| compound | symmetry | system | experimental value | method | volume per atom [A^3/atom] |
|---|---|---|---|---|---|
| MnNi3 | No. 194 | - | MnNi3 (Pm-3m): volume = 11.60 Å³/atom (diffraction) | PET-OMat-S (machine-learned potential) | 11.3 |
| AgGaSe2 | No. 115 | - | AgGaSe2 (I-42d): volume = 24.42 Å³/atom (diffraction) | DFT-PBEsol | 24.3 |
| YPd4Cu2Si | No. 166 | -0.75% biaxial strain in the (0001) plane | - | DFT-PBEsol | 14.8 |
| Ba6MgAu | No. 139 | - | - | DFT-r2SCAN | 50.3 |
| InGaAl5N7 | R3m | - | - | DFT-HSE06 | 11.2 |
| FePd3Ni12 | No. 123 | - | - | MACE-MPA-0 (machine-learned potential) | 11.9 |
| CoPdPt | Imm2 | - | - | EAM (force field) | 13.5 |
| C12H8N2Te4 | No. 2 | at 2 GPa | - | HSE06+D3(BJ) | 11.5 |
| Sn2GePb | No. 122 | -0.75% uniaxial strain along [001] | - | SevenNet-0 (machine-learned potential) | 35.6 |
| RhIrNi2Al4 | Pmm2 | - | - | DFT-PBEsol | 12.6 |
| Ti3TaMn4 | No. 47 | - | - | DFT-PBEsol | 13.0 |
| WN2 | R-3m | - | - | DFT-HSE06 | 9.6 |